DFT results

Na2CdGe2S6 (Cc)
functional: HSE06 hybrid DFT
E_f: -0.78 eV atom⁻¹

NiNb2O6 (nickel(II) niobate) (Pbcn)
functional: AM05
calculated E_gap: 1.01 eV
experiment: band gap 2.2 eV (columbite-type orthorhombic)

tetragonal AISe
functional: revTPSS
average volume per atom: 28.0 Å3/atom
experiment: volume 27.00 Å³/atom (diffraction)

α-Na2B4O7 (P-1)
functional: DFT (PBE)
average volume per atom: 11.9 Å3/atom
experiment: volume 10.13 Å³/atom (diffraction)

scheelite-type barium molybdate(VI) (I41/a), on the r2SCAN structure
functional: DD-r²SCANH with spin-orbit coupling
calculated direct band gap: 7.05 eV
experiment: optical gap 4.47 eV (scheelite, powder, ball-milled 30 min at 850 rpm, crystallite size 27 nm, UV-Vis absorption)

Tl3AsS4 (Pnma)
functional: HSE06+D3
unit cell dimension a: 8.790 angstrom
lattice parameter b: 10.656 angstrom
c: 9.026 angstrom
experiment: a = 8.894, b = 10.855, c = 9.079 Å (diffraction, on the paper's own axes)

Na2Mg(CO3)2 (R-3)
functional: RPBE
average volume per atom: 11.6 Å3/atom
experiment: volume 10.54 Å³/atom (diffraction)

inverse spinel diiron nickel tetraoxide (Imma)
functional: vdW-DF2
remark: without LO-TO splitting
highest optical phonon frequency at Γ: 568 cm⁻¹
experiment: NiFe2O4 (alloy, Fd-3m): highest zone-centre phonon 705 cm⁻¹ (295 K, polarized Raman)

CsLiSO4 (caesium lithium sulphate) (Pnma)
functional: HSE06+D3
E_f: -2.07 eV atom⁻¹

Ba2GdInTe5 (Cmc21)
functional: r²SCAN+D4
E_f: -1.57 eV atom⁻¹

defect chalcopyrite HgIn2Te4
functional: HSE06 hybrid DFT
average volume per atom: 36.2 Å3/atom
experiment: volume 33.81 Å³/atom (diffraction)

BaB6 (barium boride) (Pm-3m)
functional: HSE06 hybrid DFT
E_f: -0.46 eV atom⁻¹
experiment: formation enthalpy -79.6 kcal/mol, or -0.493 eV/atom (298 K)

chalcopyrite AGS (I-42d)
functional: MS2
average volume per atom: 21.5 Å3/atom
experiment: volume 21.30 Å³/atom (diffraction)

SnP2S6 (R3)
functional: HSE06 hybrid DFT
E_f: -0.32 eV atom⁻¹

Cs2MgGe3Se8 (P212121)
functional: HSE06+D3
unit cell dimension a: 7.584 angstrom
lattice parameter b: 12.300 angstrom
c: 17.584 angstrom
experiment: a = 7.663, b = 12.724, c = 17.772 Å (293 K, diffraction, on the paper's own axes)

NaCl-type potassium hydride
functional: r²SCAN0
calculated E_gap: 5.46 eV

NaYbS2 (R-3m), on the r2SCAN structure
functional: HSE06 hybrid DFT
calculated E_gap: 2.22 eV
experiment: band gap 2.7 eV (optical absorption)

Cr2GaC (chromium gallium carbide) (P63/mmc)
functional: B3LYP
unit cell dimension a: 3.013 angstrom
c: 12.734 angstrom
experiment: a = 2.88, c = 12.61 Å (MAX phase)

AlB2-type LuB2 (P6/mmm)
functional: optB88-vdW
average volume per atom: 11.2 Å3/atom
experiment: volume 11.26 Å³/atom (diffraction)

tephroite (dimanganese silicate)
functional: DFT-LDA
E_f: -2.03 eV atom⁻¹
experiment: formation enthalpy -1730.5 kJ/mol (298 K)

K2ReH9 (potassium enneahydridorhenate) (P-62m)
functional: revPBE
calculated direct band gap: 5.48 eV

rock-salt tantalum(III) nitride
functional: r²SCAN+rVV10
cohesive energy per atom: 7.61 eV atom⁻¹
experiment: TaN (hexagonal, P-62m): cohesive energy 7.8 eV per atom (atomization enthalpy at 298 K, thermochemical cycle)

C15 ScAl2 (Fd-3m)
functional: revPBE+D3
unit cell dimension a: 7.447 angstrom
experiment: a = 7.58 Å (powder XRD)

NaSc(SeO3)2 (Pnma)
functional: BLYP
calculated direct band gap: 3.87 eV
experiment: optical gap 5.5 eV (298 K, UV-vis diffuse reflectance)

trigonal lithium metaniobate
functional: r²SCAN+rVV10
E_f: -2.83 eV atom⁻¹
experiment: formation enthalpy -1365.2 kJ/mol (hexagonal, 298 K)

KY(TeO3)2 (Pnma)
functional: LAK
average volume per atom: 18.0 Å3/atom
experiment: volume 17.39 Å³/atom (298 K, diffraction)

KAg2PS4 (I-42m)
functional: MS2
E_f: -0.49 eV atom⁻¹

tetragonal TiRh
functional: BEEF-vdW
average volume per atom: 15.1 Å3/atom
experiment: volume 14.95 Å³/atom (diffraction)

D022 vanadium trialuminide (I4/mmm)
functional: vdW-DF3-opt2
E_f: -0.28 eV atom⁻¹
experiment: formation enthalpy -111 kJ/mol (at 298 K, by calorimetry)

triclinic cupric tungstate (P-1)
functional: DFT-LDA
unit cell dimension a: 4.583 angstrom
lattice parameter b: 4.828 angstrom
c: 5.768 angstrom
unit cell angle ∠(b, c): 87.55 degrees
unit-cell angle β: 83.59 degrees
lattice angle γ: 87.69 degrees
experiment: a = 4.71, b = 5.845, c = 4.888 Å (on the paper's own axes)

Li(H2SeO3)(HSeO3) (Pc)
functional: r²SCANh
unit cell dimension a: 5.440 angstrom
lattice parameter b: 7.929 angstrom
c: 7.117 angstrom
unit-cell angle β: 122.89 degrees

CsBi3Se5 (Pnma)
functional: B3LYP
unit cell dimension a: 23.558 angstrom
lattice parameter b: 4.278 angstrom
c: 12.772 angstrom
experiment: a = 22.74, b = 4.171, c = 12.472 Å (293 K, diffraction, on the paper's own axes)